1. Ag2MgCdI6 in R3, (10-17) facet: r²SCAN surface energy γ 0.07 J m⁻²
2. orthorhombic perovskite CdSnO3: HSE06 calculated smallest direct gap 2.57 eV [lab value: band gap 3.0 eV (powder)]
3. Sr2ZrSnSi2O10 in Pna21: HSE06 net magnetization 0.00 μB per atom
4. BaSe2 in I4/mcm: r2SCAN+rVV10 net magnetization 0.00 μB per atom
5. Y5NiBi2 in Pnma, (011) facet, nonmagnetic calculation: PBEsol surface energy γ 0.93 J m⁻²
6. CdThSe3 in Cmcm, (001) facet: r2SCAN+rVV10 surface energy γ 0.69 J m⁻²
7. Ba6V12O35(O2) in P1, neutral vanadium vacancy defect, vanadium-rich environment: r²SCAN formation enthalpy 9.43 eV
8. Cu5Mo4O12 in C2/m: r²SCAN E_f -1.47 eV per atom
9. Li11Hg4Sn4SbTe20 in I-4: r2SCAN+rVV10 D_calc 5.21 g/cm3, signed distance to the hull of all other phases (positive above) 33 meV/atom, E_coh 2.74 eV per atom
10. Pt3Te8 in R-3: r2SCAN+rVV10 net magnetization 0.00 μB per atom
11. Sr2GdOsO6 in C2/m: r²SCAN bulk modulus K 148 GPa
12. Ta2TcB2 in Cmmm: r²SCAN calculated band-gap energy 0.00 eV